GGA-PBEsol run on A15 Zr3Au [Pm-3n] finished: mean atomic volume = 20 Å³/atom; vs expt.: volume = 20.64 Å³/atom (diffraction)
PET-OMat-S (machine-learned potential) run on Ge6SnSi3C6 [Pm, monoclinic] finished: mean atomic volume = 14 Å³/atom